{"formula": "bct Sn", "sg": "I4/mmm, #139", "xc": "r2SCAN+rVV10", "E_f [eV/atom]": 0.18, "experiment": "formation enthalpy = -0.5 kcal/mol (II)"}
{"formula": "PtSeS", "sg": "R3m, #160", "xc": "r2SCAN+D4", "E_f [eV/atom]": -0.43}
{"formula": "Co₄Mn₃ScSb₄", "sg": "P4̄3m, #215", "xc": "r2SCAN", "E_f [eV/atom]": -0.28}
{"formula": "CdKCl₃", "sg": "Pnma, #62", "xc": "r2SCAN+rVV10", "E_f [eV/atom]": -1.80, "experiment": "formation enthalpy = -844.7 kJ/mol, or -1.751 eV/atom (298 K, quoted from Glushko's handbook)"}
{"formula": "Bi₃In₄", "sg": "I4̄3d, #220", "xc": "r2SCAN", "E_f [eV/atom]": 0.02}
{"formula": "Zr₈Hf₇GeO₃₂", "sg": "P4̄2m, #111", "case": "nonmagnetic calculation", "xc": "HSE06", "E_f [eV/atom]": -3.47}
{"formula": "Y2Bi3Te", "sg": "P4/nmm", "xc": "r2SCAN+rVV10", "E_f [eV/atom]": -0.91}
{"formula": "Hf₂Mg₂Te₄IBr₃", "sg": "P3̄m1, #164", "xc": "r2SCAN+rVV10", "E_f [eV/atom]": -1.27}
{"formula": "CaPr2Y2Zn3", "sg": "P4/mmm", "xc": "r2SCAN", "E_f [eV/atom]": -0.26}
{"formula": "Fe2Al2SiB6", "sg": "Cmmm", "xc": "PBEsol", "E_f [eV/atom]": -0.13}
{"formula": "RuFe₄Si₅", "sg": "Pmma, #51", "xc": "PBEsol", "E_f [eV/atom]": -0.61}
{"formula": "Os₆La₄O₁₉", "sg": "I23, #197", "xc": "r2SCAN", "E_f [eV/atom]": -2.09}
{"formula": "Ir₈MgSc₄Lu₃", "sg": "Pmmm, #47", "xc": "r2SCAN", "E_f [eV/atom]": -0.99}
{"formula": "Ni₄CoFe₅", "sg": "P4/m, #83", "xc": "r2SCAN", "E_f [eV/atom]": -0.08}
{"formula": "W2Re2CN", "sg": "P-6m2", "xc": "PBEsol", "E_f [eV/atom]": -0.23}
{"formula": "Tl4HfTiO6", "sg": "Amm2", "xc": "HSE06", "E_f [eV/atom]": -1.99}
{"formula": "Ti₃Cu₃Li₅GeO₁₂", "sg": "P1̄, #2", "xc": "r2SCANh", "E_f [eV/atom]": -2.35}
{"formula": "GaNiTa", "sg": "F4̄3m, #216", "xc": "r2SCAN", "E_f [eV/atom]": -0.40}
{"formula": "Ge₄Te₅", "sg": "P3̄m1, #164", "xc": "r2SCAN+D4", "E_f [eV/atom]": -0.02}
{"formula": "Bi₂Sc", "sg": "P4/nmm, #129", "xc": "r2SCAN", "E_f [eV/atom]": -0.36}
{"formula": "SrBeI4", "sg": "Pnma", "xc": "r2SCAN+rVV10", "E_f [eV/atom]": -1.25}
{"formula": "Ta₃Zr₃C", "sg": "Fd3̄m, #227", "xc": "r2SCAN", "E_f [eV/atom]": -0.20}
{"formula": "rhombohedral BS", "xc": "optB86b-vdW", "E_f [eV/atom]": -0.46}
{"formula": "3R-MoS2", "sg": "R3m", "xc": "r2SCAN+D4", "E_f [eV/atom]": -1.00, "experiment": "MoS2 (P63/mmc): formation enthalpy = -64.96 kcal/mol"}
{"formula": "NiCsO₂", "sg": "Cmce, #64", "xc": "r2SCAN+U", "E_f [eV/atom]": -1.18}
{"formula": "Be₂PH", "sg": "I4̄2d, #122", "xc": "r2SCAN", "E_f [eV/atom]": 0.08}
{"formula": "Ba2Nd7P6", "sg": "R-3m", "xc": "PBEsol", "E_f [eV/atom]": -1.22}
{"formula": "CaFeTi2O6", "sg": "P42/nmc", "xc": "r2SCAN+U", "E_f [eV/atom]": -3.01}
{"formula": "In₂IrMg", "sg": "Fm3̄m, #225", "xc": "r2SCAN", "E_f [eV/atom]": -0.15}
{"formula": "AgAuIn2S4", "sg": "I-42m", "xc": "r2SCAN+rVV10", "E_f [eV/atom]": -0.45}
{"formula": "CrNa₃F₆", "sg": "P2₁/c, #14", "xc": "HSE06", "E_f [eV/atom]": -3.00}
{"formula": "AgCoO2", "sg": "R-3m", "xc": "r2SCAN+U", "E_f [eV/atom]": -0.82}